Simulation summary

We ran PBE on ordered Ta0.5Nb0.5W [F-43m] (using the TaW2Mo cell parameters) and found that its electronic density of states near the Fermi level (within about 0.2 eV) is 0.616 states/eV per atom and its mean Fermi velocity ⟨v_F⟩ is 7.564 10⁵ m/s.

We ran LDA on ordered Mg0.5Cd0.5Ag [Fm-3m] and found that its electronic density of states near the Fermi level (within about 0.2 eV) is 0.253 states/eV per atom and its mean Fermi velocity ⟨v_F⟩ is 13.94 10⁵ m/s.

When Nb3Rh [Pm-3n] is calculated with r²SCAN (remark: doubtful), the electronic density of states near the Fermi level (within about 0.2 eV) is 0.643 states/eV per atom.

When CN2NbZr2 [P3m1] is calculated with r²SCAN, the electronic density of states near the Fermi level (within about 0.2 eV) is 0.305 states/eV per atom.

We ran revPBE on Al2TaTi [I4/mmm] and found that its electronic density of states near the Fermi level (within about 0.2 eV) is 0.614 states/eV per atom and its mean Fermi velocity ⟨v_F⟩ is 4.323 10⁵ m/s.

When CuNb [P63/mmc] is calculated with SCAN (remark: doubtful), the electronic density of states near the Fermi level (within about 0.2 eV) is 0.471 states/eV per atom and the mean Fermi velocity ⟨v_F⟩ is 2.945 10⁵ m/s.

We ran r²SCAN on AuCu3-type Pt3Y and found that its electronic density of states near the Fermi level (within about 0.2 eV) is 0.669 states/eV per atom, its mean Fermi velocity ⟨v_F⟩ is 4.236 10⁵ m/s, its ħω_p (directional average) is 5.026 eV and its bulk resistivity × MFP, directional mean is 10.94 10⁻¹⁶ Ω m².

We ran vdW-DF-C09 on AgTi [P4/nmm] (using the TiCd cell parameters) and found that its electronic density of states near the Fermi level (within about 0.2 eV) is 0.801 states/eV per atom.

We ran LDA on purple plague (AuAl2) (+2% biaxial strain in (001), no Poisson relaxation) and found that its electronic density of states near the Fermi level (within about 0.2 eV) is 0.306 states/eV per atom, its mean Fermi velocity ⟨v_F⟩ is 10.80 10⁵ m/s, its total energy per atom referenced to zero strain is 10.92 meV per atom and its average in-plane stress (σ_xx + σ_yy)/2 (tensile > 0) is 4.750 GPa.

When CMoV [P3m1] is calculated with WC, the electronic density of states near the Fermi level (within about 0.2 eV) is 0.473 states/eV per atom and the mean Fermi velocity ⟨v_F⟩ is 4.715 10⁵ m/s.

We ran PBEsol on rocksalt gallium telluride [Fm-3m] and found that its electronic density of states near the Fermi level (within about 0.2 eV) is 0.383 states/eV per atom, its mean Fermi velocity ⟨v_F⟩ is 11.82 10⁵ m/s, its ħω_p (directional average) is 7.796 eV and its bulk resistivity × MFP, directional mean is 10.14 10⁻¹⁶ Ω m².

When aluminum ((110) in-plane biaxial strain of -0.5%) is calculated with PBE+D3(BJ), the electronic density of states near the Fermi level (within about 0.2 eV) is 0.396 states/eV per atom, the mean Fermi velocity ⟨v_F⟩ is 14.25 10⁵ m/s, the ħω_p (directional average) is 12.38 eV and the bulk resistivity × MFP, directional mean is 5.092 10⁻¹⁶ Ω m². In experiments on unstrained Al (Fm-3m), the plasma energy is 14.9 eV and the product of resistivity and mean free path is 7.6 10⁻¹⁶ Ω m² (single crystal, by Fuchs' model, residual resistivity against thickness).